DFT results

* AlNaSi (P4/nmm): GGA-PBEsol lattice constant a 4.104 Å, lattice constant c 7.294 Å, density 2.110 g/cm³, mean distance to the nearest neighbour 2.744 Å, shortest distance from Al to its first shell of neighbours 2.560 Å, longest distance from Al to its first shell of neighbours 2.560 Å; vs experiment: a = 4.119, c = 7.362 Å (polycrystal)
* CaZn2P2 (P-3m1), at 20 GPa: GGA-PBEsol lattice constant a 3.780 Å, lattice constant c 6.239 Å, density 5.007 g/cm³, mean distance to the nearest neighbour 2.375 Å, shortest distance from Ca to its first shell of neighbours 2.689 Å, longest distance from Ca to its first shell of neighbours 2.689 Å; vs experiment: CaZn2P2 (CaAl2Si2 type, P-3m1) at ambient pressure: a = 4.038, c = 6.836 Å (X-ray diffraction)
* rhombohedral TiBaO3 (R3m), uniaxial strain ∥ [0001]: +1.5%: GGA-PBEsol lattice constant a 5.625 Å, lattice constant c 7.027 Å, density 6.033 g/cm³, mean distance to the nearest neighbour 2.058 Å, shortest distance from Ba to its first shell of neighbours 2.772 Å, longest distance from Ba to its first shell of neighbours 2.931 Å; vs experiment: unstrained TiBaO3 (R3m): a = 5.657, c = 6.957 Å (diffraction); unstrained TiBaO3 (phase II): density = 6.02 g/cm³ (calculated density, as from X-ray cell)
* fluorite CaF2: GGA-PBEsol lattice constant a 5.427 Å, density 3.245 g/cm³, mean distance to the nearest neighbour 2.350 Å, shortest distance from F to its first shell of neighbours 2.350 Å, longest distance from F to its first shell of neighbours 2.350 Å; vs experiment: a = 5.46 Å (host lattice for dilute Eu2+ doping), density = 3.18 g/cm³ (cubic, 293 K)
* ordered HgSe0.25Te0.75 (P-4m2): GGA-PBEsol lattice constant a 4.554 Å, lattice constant c 12.79 Å, density 7.912 g/cm³, mean distance to the nearest neighbour 2.769 Å
* ZnTe: GGA-PBEsol lattice constant a 6.071 Å, density 5.728 g/cm³, mean distance to the nearest neighbour 2.629 Å, mean distance from Te to its 4 nearest neighbours 2.629 Å; vs experiment: a = 6.1 Å (300 K), density = 5.72 g/cm³
* YGa2 (P6/mmm): GGA-PBEsol (remark: doubtful) lattice constant a 4.161 Å; vs experiment: a = 4.2, c = 4.1 Å
* LaB6 (Pm-3m), at 10 GPa: GGA-PBEsol lattice constant a 4.061 Å, density 5.053 g/cm³, mean distance to the nearest neighbour 1.812 Å, shortest distance from B to its first shell of neighbours 1.616 Å, longest distance from B to its first shell of neighbours 1.729 Å, change in volume -4.933 %; vs experiment: LaB6 (Pm-3m) at ambient pressure: a = 4.145 Å, density = 4.715 g/cm³ (calculated from lattice constant, X-ray density)
* TiP-type ZrAs, at 8 gigapascals: r2SCAN meta-GGA lattice constant a 3.749 Å, lattice constant c 12.72 Å, density 7.127 g/cm³, mean distance to the nearest neighbour 2.657 Å, shortest distance from As to its first shell of neighbours 2.626 Å, longest distance from As to its first shell of neighbours 2.748 Å; vs experiment: ZrAs (α, TiAs type, P63/mmc) at ambient pressure: a = 3.804, c = 12.867 Å (298 K)
* hcp Cd (P63/mmc), at 1 GPa: r2SCAN meta-GGA lattice constant a 2.952 Å, lattice constant c 5.724 Å, density 8.644 g/cm³, mean distance to the nearest neighbour 2.952 Å, shortest distance from Cd to its first shell of neighbours 2.952 Å, longest distance from Cd to its first shell of neighbours 3.331 Å; vs experiment: Cd (P63/mmc) at ambient pressure: density = 8.64 g/cm³ (given as specific gravity); Cd (hexagonal, P63/mmc) at ambient pressure: a = 2.979, c = 5.619 Å
* SnCuLi2 (F-43m): GGA-PBEsol lattice constant a 6.210 Å, density 5.439 g/cm³, mean distance to the nearest neighbour 2.689 Å; vs experiment: a = 6.282 Å (diffraction)
* ordered Sc0.25In0.25Al0.5N (R3m): GGA-PBEsol lattice constant a 3.057 Å, lattice constant c 29.98 Å, density 5.538 g/cm³, mean distance to the nearest neighbour 2.134 Å
* Nb2TaCN2 (P-6m2): GGA-PBEsol lattice constant a 2.962 Å, lattice constant c 8.560 Å, density 10.39 g/cm³, mean distance to the nearest neighbour 2.211 Å
* AlB2-type NbB2 (P6/mmm), (11-20)-plane biaxial strain: -1%: GGA-PBEsol lattice constant a 3.077 Å, lattice constant c 3.255 Å, density 7.073 g/cm³, mean distance to the nearest neighbour 1.981 Å, shortest distance from Nb to its first shell of neighbours 2.404 Å, longest distance from Nb to its first shell of neighbours 2.419 Å; vs experiment: unstrained NbB2 (AlB2 type (C32), P6/mmm): a = 3.089, c = 3.303 Å (ideal composition, X-ray diffraction); unstrained NbB2 (ε, hexagonal, P6/mmm): density = 7 g/cm³ (theoretical density)